Compound & Symmetry & Method & Average volume per atom [Å³/atom] & observed \\
\hline
MgZnMnO₄ & Imma & PBE+U & 11 & - \\
Sc$_{2}$O$_{2}$S & I4/mmm & RPBE & 15 & Sc2O2S (P63/mmc): volume = 13.43 Å³/atom (diffraction) \\